DFT results

DFT-PBE predicts that ThCr2Si2-type BaPd2As2 has a volume of 21.9 Å³ per atom.
SCAN predicts that tungsten mononitride in P6_3/mmc has a density of states within about 0.2 eV of the Fermi level of 0.284 states/eV per atom.
MACE-MPA-0 (machine-learned potential) predicts that SrRuO3 in I4/mcm (-1% biaxial strain in the (001) plane) has an energy relative to the unstrained cell of 1.364 meV/atom and a mean in-plane stress, positive in tension of -1.763 GPa.
DFT-PBEsol gives tetramanganese nitride in P-43m (remark: doubtful) a lattice constant a of 3.699 Å, a density of 7.670 g/cm³ and a mean distance to the nearest neighbour of 1.786 Å. As measured, Mn4N (Pm-3m) has a density of 6.76 g/cm³ (X-ray).
DFT (LDA) predicts that PbSnSe2 in P4/mmm (remark: doubtful) has a shear modulus (Hill average) of 35.34 GPa, a Young's modulus (Hill average) of 88.40 GPa, an elastic constant C11 of 103.9 GPa, an elastic constant C12 of 61.45 GPa, an elastic constant C13 of 11.31 GPa and an elastic constant C33 of 156.2 GPa.
DFT-PBEsol predicts that InGa2AlO6 in Cm has a lattice constant a of 12.22 Å, a lattice constant b of 3.093 Å, a lattice constant c of 6.057 Å, a density of 5.645 g/cm³, a mean distance to the nearest neighbour of 1.881 Å and a β of the conventional cell of 104.2 °.
DFT-PBEsol predicts that Cs2Cu2TiSe4 in P4_2/mcm (0.5 GPa) has a lattice constant a of 5.760 Å, a lattice constant c of 14.13 Å, a density of 5.363 g/cm³, a mean distance to the nearest neighbour of 2.676 Å, a shortest distance from Cs to its first shell of neighbours of 3.611 Å and a longest distance from Cs to its first shell of neighbours of 4.198 Å. In the lab, Cs2Cu2TiSe4 (P42/mcm) at ambient pressure shows a = 5.852 Å (153 K, X-ray diffraction).
GW (G0W0 from PBE) gives AlB3N4 in P3m1 (+2% biaxial strain in the (11-20) plane, other dimensions held) a calculated smallest direct gap of 6.252 eV.
SevenNet-0 (machine-learned potential) predicts that NaAg4Sn2 in R-3m has a lowest optical phonon at the zone centre (negative if imaginary) of 28.83 cm⁻¹.
PET-MAD-S 1.6 (machine-learned potential) gives ordered Sn0.5Si0.5C in I-42d an elastic constant C44 of 180.7 GPa, a Poisson's ratio (Hill average) of 0.201, a Vickers hardness (empirical estimate) of 19.95 GPa, a longitudinal speed of sound in a polycrystal of 8.034 km/s, a transverse speed of sound in a polycrystal of 4.914 km/s and an elastic Debye temperature of 687.7 K.
DFT-PBEsol gives ordered Mg0.5Zn0.5O in R3m (biaxially strained by -1.5% in the (10-10) plane) (remark: doubtful) a hole mass (harmonic mean over directions) of 0.711 m_e.
TPSS predicts that CuPt-ordered InGaSb2 in R3m has a density of states at the Fermi level of 0.008 states/eV per atom.
DFT-PBE gives hexagonal tungsten disilicide (biaxially strained by +0.8% in the (0001) plane) a lattice constant a of 4.652 Å, a lattice constant c of 6.609 Å, a density of 9.652 g/cm³, a mean distance to the nearest neighbour of 2.574 Å, a shortest distance from W to its first shell of neighbours of 2.587 Å and a longest distance from W to its first shell of neighbours of 2.711 Å. Experimentally, unstrained WSi2 (CrSi2 type (C40), P6222) has a density of 10.12 g/cm³ (X-ray density). Experimentally, unstrained WSi2 (hexagonal, P6222) has a = 4.614, c = 6.414 Å.
PET-OMAD-S+D3(BJ) (machine-learned potential) predicts that Sn3SSe5 in R3 has a formation energy of -0.40 eV per atom.
PBE0@PBE predicts that MgY2GeO6 in P4/mmm has a calculated smallest direct gap of 5.647 eV.
DFT-PBEsol predicts that InGaPSb in Cm (-2.4% uniaxial strain along [001]) has a lattice constant a of 14.05 Å, a lattice constant b of 4.267 Å, a lattice constant c of 11.72 Å, a density of 5.273 g/cm³, a mean distance to the nearest neighbour of 2.477 Å and a shortest distance from Sb to its first shell of neighbours of 2.606 Å.
DFT-PBE gives InMnCl3 in R3m (remark: not the ground state; doubtful) a hole mass (harmonic mean over directions) of 0.562 m_e.
DFT-PBE gives NiCu7 in Cmmm (8 GPa) a longest distance from Ni to its first shell of neighbours of 2.528 Å and a change in volume of -4.732 %.
AM05 predicts that ordered Si0.5Ge0.5 in Pmma (biaxially strained by -3% in the (010) plane) (remark: without LO-TO splitting) has a highest zone-center phonon of 511 cm⁻¹. When Si0.5Ge0.5 (diamond-type random alloy, Fd-3m) is measured, the highest zone-centre phonon is 490 cm⁻¹ (film, 300 K, Raman scattering).
DFT-PBE predicts that LiH in Fm-3m (-1% biaxial strain in the (001) plane) has a mean electronic relative permittivity of 4.459, a long-wavelength refractive index (mean over directions) of 2.112 and a birefringence (extraordinary less ordinary index) of 0.023. Experimentally, unstrained LiH (Fm-3m) has an electronic permittivity of 3.6 (table mostly at 300 K) and a refractive index of 1.9847 (at 589.2 nm, 298 K, prism refraction).
rev-vdW-DF2 gives B2NP in P-6m2 (remark: doubtful) a shear modulus (Hill average) of 43.99 GPa, a Young's modulus (Hill average) of 113.7 GPa, an elastic constant C11 of 438.9 GPa, an elastic constant C12 of 228.7 GPa, an elastic constant C13 of 0.19 GPa and an elastic constant C33 of 33.12 GPa.
DFT-PBE gives WSiC2 in P-4m2 a volume of 11.9 Å³ per atom.
r²SCAN+D3(BJ) gives ordered In0.5Ga0.5Se0.5Te0.5 in R3m a volume of 29.9 Å³ per atom.
DFT-PBEsol gives ordered Ga0.75Al0.25As0.75Sb0.25 in Cm a hole mass (harmonic mean over directions) of 0.082 m_e.